compound  symmetry  case  measured  theory  remark  top zone-centre optical mode [cm^-1]
Ca3CoO6  Fm-3m  -  -  MACE-MPA-0 (machine-learned potential)  without LO-TO splitting  750
C9H3I2NO2S  C2/c  -  -  rVV10  without LO-TO splitting  3183
V5Al  C2/m  -  -  PET-OMat-S (machine-learned potential)  without LO-TO splitting  340
RuPtNiAl  F-43m  -  -  DFT-r2SCAN  without LO-TO splitting  267
C7H10NO5P  P-1  under 2 GPa  -  r²SCAN+D3(BJ)  without LO-TO splitting  3257
YbPt3B2  P6/mmm  -  -  DFT-PBEsol  without LO-TO splitting  601
IrC6N6H3  P-31m  -  -  DFT-PBEsol  without LO-TO splitting  2316
C4F12O5Sb2  C2/c  under 4 GPa  -  HSE06+D3(BJ)  without LO-TO splitting  1716
PbZnS2  I-42d  -  -  PET-OMAD-S (machine-learned potential)  without LO-TO splitting  324
MnGe2SeTe2  I4/mmm  -  -  PET-OMat-S (machine-learned potential)  not the ground state; without LO-TO splitting  162
BeSiAs2  Amm2  -  -  PET-OMat-S (machine-learned potential)  without LO-TO splitting  579
cubic BaZrO3  Pm-3m  -2% biaxial strain in the (110) plane  unstrained BaZrO3 (cubic perovskite, Pm-3m): highest zone-centre phonon 516 cm⁻¹ (single crystal, infrared reflectivity with Kramers-Kronig analysis)  DFT-r2SCAN  without LO-TO splitting  558